Computed values

With DFT-r2SCAN, we obtain for A15 Nb₃Si in Pm-3n a mean atomic volume of 16.6 Å³/atom. In the lab, Nb3Si (Pm-3m) shows a volume of 18.79 Å³/atom (diffraction).

With DFT-r2SCAN, we obtain for RaPdP in P213 a heat of formation of -0.98 eV atom⁻¹.

Calculations on H3C–Si–O–Si(O)–NH2 dimers at −1% strain with Quantum ESPRESSO (PBE, equivalent core) yield a ΔBE(Si 2p, left atom) of 1.34 eV and a 2p core-level shift (CLS) of the right-hand silicon atom of 2.17 eV.

With HSE06+D3, we obtain for CsLiO in Pnma a calculated electronic band gap of 3.68 eV.